Simulation summary

- GST (#8): LDA computed band gap 0.0 eV; vs measured: Ge2Sb2Te5 (alloy, P-3m1): optical gap = 0.5 eV (optical absorption edge)
- ordered Ge0.2Si0.8C (#160), external pressure of 5 GPa: PBEsol computed band gap 0.0 eV
- HfSi2O6 (C222): PBE computed band gap 5.0 eV
- Al2YLaO6 (#121), biaxial ε_∥ = +1%, (100) plane: PBE computed band gap 3.6 eV
- AlScSi2O7 (#5), biaxial ε_∥ = +0.75%, (100) plane: HSE06 computed band gap 6.5 eV
- SnZrO4 (#164), biaxial ε_∥ = -0.75%, (0001) plane: HSE06@PBE computed band gap 3.8 eV
- ordered Mg0.5Zn0.5GeO2 (#156): HSE06@PBE computed band gap 1.8 eV
- MgPbO2 (P4/nmm), +1.6% uniaxial strain along [001], other dimensions held: GW (G₀W₀@PBE) computed band gap 2.8 eV
- 3R-molybdenum disulfide (#160), external pressure of 2 GPa: GFN1-xTB (tight binding) (remark: doubtful: it relaxed to a cell whose proportions differ from the given one's by over 8%) computed band gap 1.1 eV
- MgHgZnTe3 (P3m1), -4.5% biaxial strain in the (0001) plane, other dimensions held: GLLB-SC computed band gap 1.2 eV
- VW3S7Se (#156): PBE+rVV10L computed band gap 0.0 eV
- TiSiO4 (Cmmm), +1.6% uniaxial strain along [100]: GW (G₀W₀@PBE) computed band gap 2.7 eV
- In6NSb5 (#115): PBE computed band gap 0.0 eV
- Ni6WTa (#187): WC computed band gap 0.0 eV
- titanium(III) oxide (#166), external pressure of 1.5 GPa: PBE computed band gap 0.6 eV; vs measured: Ti2O3 (corundum) at ambient pressure: band gap = 0.1 eV (approximate, low-temperature semiconducting phase)
- ordered In0.5Ga0.5P (#160), under biaxial strain of +2% in the (0001) plane, other dimensions fixed: vdW-DF-cx computed band gap 0.5 eV; vs measured: unstrained In0.5Ga0.5P (phase not stated): band gap = 1.8 eV
- thallium bismuth selenide (#166), with the lattice vectors of TlBiS2: WC computed band gap 0.0 eV
- SnGe2Te3 (I4/mmm): HSE06@PBE computed band gap 0.3 eV
- L10 iron platinum, external pressure of 1.5 GPa: LDA computed band gap 0.0 eV
- ZnSiCS (P3m1), on the lattice of CdSiCS: GW (G₀W₀@PBE) computed band gap 1.5 eV
- CuBiH4 (Cmmm), at 8 GPa: rev-vdW-DF2 computed band gap 0.0 eV
- NbTaSrLi2O7 (#107): HSE06@PBE computed band gap 3.6 eV
- Ruddlesden–Popper Ta2SrLi2O7 (#139): HSE06@PBE computed band gap 4.0 eV; vs measured: band gap = 3.9 eV (powder, diffuse reflectance)
- ordered In0.75Ga0.25P0.75As0.25 (#160), biaxial ε_∥ = +2%, (0001) plane: PBE computed band gap 0.2 eV
- Al4N3F3 (C2), +2% biaxial strain in the (001) plane: GW (G₀W₀@PBEsol) computed band gap 4.7 eV
- silver tantalate (#167): HSE06@PBE computed band gap 3.7 eV
- InLiCs2Br6 (#123), P4/mmm site ordering, fraction of unlike pairs = 67%: GLLB-SC computed band gap 3.1 eV
- ordered AlSe0.625S0.375 (#156): HSE06@PBE computed band gap 2.0 eV
- defect chalcopyrite mercury thiogallate: HSE06@PBE computed band gap 2.7 eV; vs measured: band gap = 3.0 eV (extrapolated to 0 K, by photoluminescence excitation, on a single crystal)
- GaAlN2 (P3m1), on the lattice of InAlN2: PBEsol computed band gap 1.6 eV
- rutile SnO2 (P42/mnm): HSE06 computed band gap 2.4 eV; vs measured: band gap = 3.54 eV
- GeTiO4 (#109), with the lattice vectors of GeSiO4: PBE computed band gap 1.7 eV